Simulation summary

PBE run on Co3Ag3Sn2 (space group Pmm2, no. 25), (100) plane strained biaxially by -2% finished: unit cell dimension a = 4.564 Å, b lattice parameter = 5.644 Å, lattice constant c = 5.004 Å, density = 9.505 g/cm^3, average distance from each atom to its closest neighbor = 2.655 Å, shortest Sn–neighbor distance in the first coordination shell = 2.659 Å
PBEsol run on TiSi4C5 (space group R3m, no. 160), (0001) plane strained biaxially by +1% finished: unit cell dimension a = 3.145 Å, lattice constant c = 38.59 Å, density = 3.320 g/cm^3, average distance from each atom to its closest neighbor = 1.907 Å, shortest C–neighbor distance in the first coordination shell = 1.882 Å, d_max from C to its first coordination shell = 2.057 Å
PBE run on AlB2-type ScB2, at 6 GPa finished: unit cell dimension a = 3.116 Å, lattice constant c = 3.486 Å, density = 3.771 g/cm^3, average distance from each atom to its closest neighbor = 2.034 Å, shortest Sc–neighbor distance in the first coordination shell = 2.505 Å, d_max from Sc to its first coordination shell = 2.505 Å [measured: ScB2 (P6/mmm) at ambient pressure: a = 3.148, c = 3.515 Å (295 K, quoted from earlier work); ScB2 (hexagonal, P6/mmm) at ambient pressure: density = 3.67 g/cm³]
PBE run on Cd4HgS5 (space group I-4m2, no. 119) finished: unit cell dimension a = 4.208 Å, lattice constant c = 29.68 Å, density = 5.122 g/cm^3, average distance from each atom to its closest neighbor = 2.572 Å, shortest Hg–neighbor distance in the first coordination shell = 2.594 Å, d_max from Hg to its first coordination shell = 2.594 Å [measured: Cd4HgS5 (phase not stated): density = 5.492 g/cm³ (orthorhombic, X-ray density from lattice parameters)]
PBEsol run on Cu3Al2 (space group C2/m, no. 12) finished: unit cell dimension a = 8.629 Å, b lattice parameter = 2.908 Å, lattice constant c = 6.324 Å, density = 6.392 g/cm^3, average distance from each atom to its closest neighbor = 2.526 Å, β (conventional cell) = 126.8 degrees [measured: Cu3Al2 (δ): density = 6.25 g/cm³]
r2SCAN run on Ge2SiN4 (space group Cc), -2% uniaxial strain along [010] finished: unit cell dimension a = 6.799 Å, b lattice parameter = 9.258 Å, lattice constant c = 5.796 Å, density = 5.145 g/cm^3, average distance from each atom to its closest neighbor = 1.773 Å, shortest N–neighbor distance in the first coordination shell = 1.730 Å
rVV10 run on WMoSTe3 (space group P3m1), +1.2% uniaxial strain along [1-100] finished: unit cell dimension a = 3.528 Å, lattice constant c = 13.73 Å, density = 7.849 g/cm^3, average distance from each atom to its closest neighbor = 2.667 Å, shortest Te–neighbor distance in the first coordination shell = 2.750 Å, d_max from Te to its first coordination shell = 2.776 Å
r2SCAN run on rutile SnO2 (space group P4_2/mnm, no. 136), (001) plane strained biaxially by +0.8% finished: unit cell dimension a = 4.798 Å, lattice constant c = 3.184 Å, density = 6.830 g/cm^3, average distance from each atom to its closest neighbor = 2.066 Å, shortest Sn–neighbor distance in the first coordination shell = 2.066 Å, d_max from Sn to its first coordination shell = 2.076 Å [measured: unstrained SnO2 (P42/mnm): density = 7 g/cm³ (288 to 298 K); unstrained SnO2 (rutile type, P42/mnm): a = 4.72, c = 3.16 Å]
PBEsol run on Zn6SeS2Te3 (space group P31m, no. 157), (0001) plane strained biaxially by -0.8% finished: unit cell dimension a = 6.989 Å, lattice constant c = 6.721 Å, density = 5.363 g/cm^3, average distance from each atom to its closest neighbor = 2.411 Å, shortest Zn–neighbor distance in the first coordination shell = 2.313 Å, d_max from Zn to its first coordination shell = 2.626 Å
PBE+U run on EuNbF7 (space group P2_1/m, no. 11) finished: unit cell dimension a = 4.994 Å, b lattice parameter = 7.358 Å, lattice constant c = 6.850 Å, β (conventional cell) = 94.40 degrees
r2SCAN run on Sn2Si (space group Imma, no. 74), +1% [010] uniaxial strain finished: unit cell dimension a = 4.331 Å, b lattice parameter = 4.424 Å, lattice constant c = 18.65 Å, density = 4.935 g/cm^3, average distance from each atom to its closest neighbor = 2.639 Å, shortest Sn–neighbor distance in the first coordination shell = 2.643 Å
PBE+U run on SrYNiO4 (space group Pnma, no. 62) finished: unit cell dimension a = 6.574 Å, b lattice parameter = 5.577 Å, lattice constant c = 9.789 Å
PBE run on BaSrGa8 (space group C2/m), +2% uniaxial strain along [100] finished: unit cell dimension a = 11.98 Å, b lattice parameter = 4.579 Å, lattice constant c = 9.050 Å, density = 5.688 g/cm^3, average distance from each atom to its closest neighbor = 2.810 Å, shortest Ba–neighbor distance in the first coordination shell = 3.498 Å
PBEsol run on AgPAsI (space group Pmm2, no. 25) finished: unit cell dimension a = 3.450 Å, b lattice parameter = 4.371 Å, lattice constant c = 6.086 Å, density = 6.163 g/cm^3, average distance from each atom to its closest neighbor = 2.556 Å
PBE+U run on Pb4CrBi3O13 (space group R3m, no. 160) finished: unit cell dimension a = 7.835 Å, lattice constant c = 18.63 Å
PBE run on NiCl2, sheet finished: unit cell dimension a = 3.489 Å, average distance from each atom to its closest neighbor = 2.403 Å, vertical height h between the lowest and highest atoms = 2.619 Å